GGA-PBEsol run on rhombohedral OsBaF₆ (R3̄m) finished: elastic tensor component C44 = 11.22 GPa, maximum local spin moment = 1.144 Bohr magnetons, Poisson's ratio (Voigt–Reuss–Hill average) = 0.396, v_L (polycrystal) = 3.374 km/s, transverse acoustic velocity v_T in polycrystalline form = 1.401 km/s, θ_D^el = 193.1 K
mTASK run on trigonal Bi₂CN₂O₂ (P3̄m1) finished: hole conductivity effective mass (directional harmonic mean) = 0.996 m0, median energy of optical excitations = 6.852 eV
r²SCAN run on CsCl-type AlPd finished: elastic tensor component C44 = 91.34 GPa, Poisson's ratio (Voigt–Reuss–Hill average) = 0.345, v_L (polycrystal) = 5.651 km/s, transverse acoustic velocity v_T in polycrystalline form = 2.746 km/s, θ_D^el = 379.2 K
rVV10 run on triclinic C₁₀H₆Te₂ (P1̄) finished: volume = 13 Å^3/atom; vs observed: volume 13.11 Å³/atom (298 K, diffraction)
HSE06 run on triclinic Al₄CuPtCaSr (P1) (remark: doubtful: it includes the strain energy of another functional's geometry) finished: configurational energy (Amm2 ordering taken as zero) = 4.637 meV atom⁻¹
GGA-PBEsol run on tetragonal Zn₄SrGe₃ (P4/mmm) finished: volume = 19 Å^3/atom
r²SCAN run on Li3SbO4 (C2/m) finished: m_e* = 0.47 m0
PET-OMat-S (machine-learned potential) run on tetragonal SnInCo₂Ir₂Hf₂ (P4̄m2) finished: lowest ω_opt(Γ) (< 0 if imaginary) = 85.18 cm-1
GGA-PBEsol run on orthorhombic SnW₄V₄ (Imm2), at p = 4 GPa finished: volume = 15 Å^3/atom
MACE-MPA-0 (machine-learned potential) run on cubic CuCoIrTi (F4̄3m), same cell size and shape as TiIrCoAl finished: Hill-averaged shear modulus G_H = 39.25 GPa, VRH Young's modulus = 109.2 GPa, elastic tensor component C11 = 179.3 GPa, elastic tensor component C12 = 159.4 GPa, elastic tensor component C44 = 88.69 GPa, Poisson's ratio (Voigt–Reuss–Hill average) = 0.390
r2SCAN+D3(BJ) run on Hf2TiO5 (Cmc21), at 6 GPa finished: maximum local spin moment = 1.277 Bohr magnetons
EAM (force field) run on orthorhombic NiAu₆Co₂ (Fmmm) finished: volume = 15 Å^3/atom